With r2SCAN meta-GGA, we obtain for Y8CuSc7O16(O2)8 (Cm) a volume of 11.8 Å³ per atom.
With r2SCAN meta-GGA, we obtain for BeB₁₄₄O₂₃ (Cm, #8) a volume of 7.3 Å³ per atom.
With DFT (PBEsol), we obtain for Ni3Al2Sb2 (R-3m) a volume of 16.4 Å³ per atom.
Calculations on La₆(OH)₂As₅ (R-3m, #166) with r2SCAN+D4 yield a volume of 23.8 Å³ per atom.
With r2SCAN meta-GGA, we obtain for Cu₂SnP (R-3m, #166) a volume of 17.4 Å³ per atom.
Calculations on Pr₂CCl₂ (R-3m, #166) with r2SCAN+rVV10 yield a volume of 24.9 Å³ per atom.
Calculations on Pd₅Tl₃ (P-3m1, #164) with r2SCAN meta-GGA yield a volume of 17.8 Å³ per atom.
With HSE06 hybrid DFT, we obtain for RbGaPo₂ (I4/mcm, #140) a volume of 37.7 Å³ per atom.
Experimentally, UAl3 (Pm-3m) has a volume of 19.23 Å³/atom (diffraction). With r2SCAN meta-GGA, we obtain for AuCu3-type UAl₃ (spin polarization neglected) a volume of 18.8 Å³ per atom.
With r2SCAN meta-GGA, we obtain for PtGe₂O₆ (P4₂/mnm, #136) a volume of 9.8 Å³ per atom.
With r2SCAN meta-GGA, we obtain for Co4GaGe5 (P-3m1) a volume of 13.5 Å³ per atom.
With r2SCAN meta-GGA, we obtain for Nb₂GaN (Cmcm, #63) a volume of 13.7 Å³ per atom.
Calculations on Na3Lu4YAg2O10 (P-3m1) with r2SCAN meta-GGA yield a volume of 14.3 Å³ per atom.
Calculations on LiCu₃Co₆O₁₂ (P-31m, #162) with r2SCAN meta-GGA yield a volume of 9.7 Å³ per atom.
Calculations on kutnahorite (CaMn(CO₃)₂) with r2SCAN+U yield a volume of 11.2 Å³ per atom.
With r2SCAN meta-GGA, we obtain for Ta₁₄Ni₃₅Pd₆Cu (Pm, #6) a volume of 12.6 Å³ per atom.